Mo2La2C3 (No. 12) by BEEF-vdW (remark: doubtful: it includes the strain energy of another functional's geometry) → ΔHf -0.24 eV atom⁻¹
Mg2ZnSSe2 (Cmc21) by HSE06 → atomic volume 24.0 Å³/atom
Ba4SbTe2Br (No. 139) by PBEsol → directionally averaged hole effective mass (harmonic mean) 0.322 mₑ, modulus of rigidity (Hill average) 16.34 GPa, VRH-averaged elastic modulus E 41.25 GPa, C11 75.69 GPa, C12 7.98 GPa
Co2AlSi2 (P-3m1), Cd substituting for Al, 1 in 9 by HSE06 → electronic density of states near the Fermi level (within about 0.4 eV) 0.251 states/eV per atom
MgMnP (P4/nmm), (100) surface, 9.3 Å film by LDA → electronic density of states near the Fermi level (within about 0.2 eV) 0.695 states/eV per atom, spin polarization near EF -0.52 %, maximum local spin moment 2.836 μB
PtPd8Te6 (No. 1), far pair by r2SCAN+SOC → electronic density of states near the Fermi level (within about 0.4 eV) 0.532 states/eV per atom
BiSnIn2Au2 (No. 160) by r2SCAN → electronic density of states near the Fermi level (within about 0.4 eV) 0.366 states/eV per atom
RuAl2 (Fddd), Sb substituting for Al, 1 in 16 by HSEsol (remark: doubtful: the moment doesn't fit the electron count, so bands are partly filled on this k-mesh) → calculated maximum gap around the Fermi energy 0.275 eV, calculated occupied-unoccupied gap 0.000 eV, M_tot per cell 1.25 μB, maximum local spin moment 0.272 μB [experiment: undoped RuAl2 (Fddd): band gap = 0.3 eV (polycrystal, 95% dense, Arrhenius fit of resistivity above 500 K)]
MoTa4SSe9 (No. 8), Sb_Se center (site 9 of 9), 1 in 27 by optB88-vdW (remark: doubtful: it includes the strain energy of another functional's geometry) → substitutional energy 1.94 eV
InZr4C2S (No. 187) by LDA → electronic density of states near the Fermi level (within about 0.4 eV) 0.279 states/eV per atom
silver antimony sulfide (No. 62), (100) surface, 9.3 Å film by optPBE-vdW → ionization energy 5.72 eV
Mn2MgF6 (No. 148), (0001) surface, 20.3 Å film by TM (remark: doubtful: the cell's symmetry or starting geometry may have kept it from a lower structure) → electron affinity (EA) 4.47 eV
Fr3As (P63/mmc), (0001) surface, 5.7 Å film by r2SCAN+D3(BJ)+SOC (remark: doubtful: it includes the strain energy of another functional's geometry) → surface energy 0.21 J/m²
NiCa2Si3 (No. 189) by r2SCAN → electronic density of states near the Fermi level (within about 0.4 eV) 0.322 states/eV per atom
ThCs2I6 (No. 164), (10-10) surface, 14.5 Å film by SOGGA → ionization energy 5.59 eV
In6Pt4Ba (No. 187), Al_In center (12-fold site), 1 in 18 by HSE06 → electronic density of states near the Fermi level (within about 0.4 eV) 0.284 states/eV per atom